{"compound": "hafnium zirconium nitride HfZrN2", "space_group": "C2/m", "system": "uniaxial strain ε = -2.4% along [010]", "method": "CHGNet 0.3.0 (machine-learned potential)", "elastic strain energy [meV per atom]": 2.643, "uniaxial stress σ (positive in tension) [GPa]": -3.022}
{"compound": "niobium tantalum oxide NbTa2O6", "space_group": "P-3m1", "method": "PBE", "atomic volume [Å^3/atom]": 10.4}
{"compound": "ZnHgSeTe", "space_group": "Pmm2", "system": "biaxially strained by -0.5% in the (100) plane", "method": "Stillinger-Weber (force field)", "elastic strain energy [meV per atom]": 0.331, "mean in-plane stress (negative in compression) [GPa]": -0.372}
{"compound": "ZrPtGe", "space_group": "P42/mmc", "method": "PET-MAD-S 1.6 (machine-learned potential)", "total energy with respect to the F-43m-ordered phase [meV per atom]": 381.8}
{"compound": "titanium molybdenum nitride TiMoN2", "space_group": "P6_3/mmc", "system": "biaxially strained by -1% in the (0001) plane", "method": "LDA", "atomic volume [Å^3/atom]": 9.3}
{"compound": "lead tin oxide PbSnO2", "system": "ultrathin sheet", "method": "WC", "remark": "doubtful", "conduction band minimum below the vacuum level [eV]": 3.12}
{"compound": "rock-salt InN", "space_group": "Fm-3m", "method": "LDA", "remark": "doubtful: so small a gap may close between the k-points", "calculated bandgap [eV]": 0.09, "experiment": "InN (P63mc): band gap 0.7 eV (photoluminescence)"}
{"compound": "Cs3BrI2", "space_group": "C2/m", "system": "at 1.5 GPa", "method": "PBEsol", "remark": "doubtful", "reciprocal of the direction-averaged inverse hole effective mass [m_e]": 0.932}
{"compound": "SnV4Ge5", "space_group": "I-4", "system": "on the lattice of SnSi4Ge5", "method": "PBEsol", "calculated bandgap [eV]": 0.00}
{"compound": "Au2Ta2P3Cl3", "space_group": "Amm2", "method": "PET-OMat-S (machine-learned potential)", "atomic volume [Å^3/atom]": 19.8}
{"compound": "Ni2AlFe", "space_group": "P4/mmm", "method": "r²SCAN", "remark": "doubtful: it includes the strain energy of another functional's geometry", "ΔEf [eV/atom]": -0.33}
{"compound": "magnesium manganese fluoride MgMnF4", "space_group": "Cmmm", "system": "constrained to the MgCoF4 lattice", "method": "LAK", "net magnetization [μB per atom]": 0.83}
{"compound": "Mo2SSeTe2", "space_group": "Cm", "system": "shear strain of +6.75% between the [100] and [010] directions", "method": "LDA", "calculated min. direct gap [eV]": 0.735}
{"compound": "ZrHfS4", "space_group": "P-4m2", "method": "MACE-MPA-0 (machine-learned potential)", "ΔEf [eV/atom]": -1.30}
{"compound": "Ga2AlN3", "space_group": "Immm", "system": "-3% uniaxial strain along [100]", "method": "PBEsol", "elastic strain energy [meV per atom]": 12.03, "uniaxial stress σ (positive in tension) [GPa]": -14.59}
{"compound": "palladium platinum silicide PdPtSi", "space_group": "P-62m", "system": "constrained to the PdNiSi lattice", "method": "PBE", "mean distance to the closest neighbouring atom [Å]": 2.358, "average nearest-neighbor distance at the 4-coordinate Pt site [Å]": 2.343}